According to r2SCAN+rVV10, downeyite (selenium(IV) oxide) has a mean atomic volume of 14.5 A^3/atom. When it is measured, the volume is 14.58 Å³/atom (139 K, diffraction).
According to r2SCAN+rVV10, C13H14Cl2N2Pb [P21/m] has a mean atomic volume of 10.8 A^3/atom.
According to r2SCAN, Cu1 Ge2 Hf1 [P4/nmm] has a mean atomic volume of 16.1 A^3/atom.
According to r2SCAN, a random alloy of In0.75Lu1.25O3 [Ia-3] has a mean atomic volume of 13.6 A^3/atom.